Computed values

Q: What does r2SCAN meta-GGA give for L21 DyCu2In?
A: The volume is 17.8 Å³/atom.
In experiments on DyCu2In (Fm-3m), the volume is 17.91 Å³/atom (diffraction).

Task: estimate the r2SCAN meta-GGA result for trigonal RbKCu4Si2 (space group P3m1, no. 156).
Answer: volume 23.5 Å³/atom

Task: estimate the HSE06 hybrid DFT result for monoclinic RbBaInAs2 (space group C2/m, no. 12).
Answer: volume 34.5 Å³/atom

Q: What does rev-vdW-DF2 give for monoclinic BiSI (bismuth thioiodide) (space group C2/m, no. 12)?
A: The volume is 31.3 Å³/atom.
Measurements on BiSI (Pnma) find a volume of 29.62 Å³/atom (diffraction).

Task: estimate the r2SCAN+rVV10 result for orthorhombic MoO3·H2O (space group Ama2, no. 40).
Answer: volume 10.8 Å³/atom

Task: estimate the r2SCAN meta-GGA result for Li5Zn4 (space group P-3m1).
Answer: volume 14.5 Å³/atom

Q: What does r2SCAN meta-GGA give for orthorhombic Ba2Ti2SiO8 (space group Pna21, no. 33)?
A: The volume is 15.5 Å³/atom.

Task: estimate the r2SCAN meta-GGA result for monoclinic BaS2 (barium disulfide) (space group C2/c, no. 15).
Answer: volume 29.8 Å³/atom
As measured, BaS2 (C2/c) has a volume of 29.04 Å³/atom (diffraction).

Q: What does r2SCAN+rVV10 give for Li5Sn2 (space group R-3m)?
A: The volume is 17.9 Å³/atom.
In the lab, it shows a volume of 18.37 Å³/atom (diffraction).

Task: estimate the r2SCAN meta-GGA result for orthorhombic HfZrCu (space group Fmmm, no. 69).
Answer: volume 18.7 Å³/atom

Q: What does HSE06 hybrid DFT give for tetragonal NaMgAs (space group P4/nmm, no. 129)?
A: The volume is 23.0 Å³/atom.
Measurements on NaMgAs (P4/nmm) find a volume of 23.26 Å³/atom (diffraction).

Q: What does r2SCAN+rVV10 give for rhombohedral ZrBr (zirconium(I) bromide) (space group R-3m, no. 166)?
A: The volume is 25.1 Å³/atom.
Measurements on it find a volume of 24.86 Å³/atom (diffraction).

Task: estimate the r2SCAN meta-GGA result for monoclinic La2MgTiO6 (lanthanum magnesium titanate) (space group P21/m, no. 11).
Answer: volume 12.3 Å³/atom
Experimentally, La2MgTiO6 (P21/c) has a volume of 12.10 Å³/atom (diffraction).

Q: What does r2SCAN+U give for CrF3 (space group R-3c)?
A: The volume is 11.6 Å³/atom.

Task: estimate the r2SCAN meta-GGA result for cubic TiRu3 (space group Pm-3m, no. 221).
Answer: volume 14.0 Å³/atom

Q: What does HSE06 hybrid DFT give for cubic Cs2IrTlH6 (space group Fm-3m, no. 225)?
A: The volume is 17.1 Å³/atom.

Task: estimate the r2SCAN meta-GGA result for cubic LiPdGa2 (space group Fm-3m, no. 225).
Answer: volume 14.2 Å³/atom
Measurements on it find a volume of 13.87 Å³/atom (diffraction).

Q: What does r2SCAN meta-GGA give for BaInGa (space group C2/m)?
A: The volume is 29.2 Å³/atom.

Task: estimate the r2SCAN meta-GGA result for tetragonal LaRuGeO (space group P4/nmm, no. 129).
Answer: volume 18.6 Å³/atom

Task: estimate the r2SCAN+rVV10 result for rhombohedral SrPb2Bi2 (space group R-3m, no. 166).
Answer: volume 35.9 Å³/atom

Q: What does r2SCAN meta-GGA give for orthorhombic CsInSiS4 (space group I222, no. 23)?
A: The volume is 32.6 Å³/atom.

Q: What does DFT (PBE) give for LuYIr2 (space group Fm-3m)?
A: The volume is 19.6 Å³/atom.

Q: What does r2SCAN meta-GGA give for orthorhombic YAu4Si2 (space group Cmmm, no. 65)?
A: The volume is 18.2 Å³/atom.

Task: estimate the r2SCAN+rVV10 result for RbAl3Te5 (space group Cm).
Answer: volume 35.3 Å³/atom

Q: What does r2SCAN meta-GGA give for Li18Cu12P13 (space group R3)?
A: The volume is 13.3 Å³/atom.

Task: estimate the HSE06 hybrid DFT result for HgAl2Te4 (space group I-4).
Answer: volume 32.9 Å³/atom

Q: What does r2SCAN meta-GGA give for orthorhombic Na2NiTe2 (space group Cmc21, no. 36)?
A: The volume is 26.2 Å³/atom.

Task: estimate the r2SCAN+rVV10 result for tetragonal KCo2P2 (space group I4/mmm, no. 139).
Answer: volume 17.2 Å³/atom

Task: estimate the HSE06+D3 result for rhombohedral Li2Zn2Se3 (space group R-3m, no. 166).
Answer: volume 19.6 Å³/atom

Q: What does r2SCAN meta-GGA give for rhombohedral Sr2NCl (strontium nitride chloride) (space group R-3m, no. 166)?
A: The volume is 23.0 Å³/atom.
Measurements on it find a volume of 22.81 Å³/atom (diffraction).

Q: What does HSE06 hybrid DFT give for antiperovskite Sr3SbN?
A: The volume is 27.8 Å³/atom.

Q: What does r2SCAN+rVV10 give for beta-hafnium nitride bromide?
A: The volume is 18.3 Å³/atom.
When HfNBr (Pmmn) is measured, the volume is 21.12 Å³/atom (diffraction).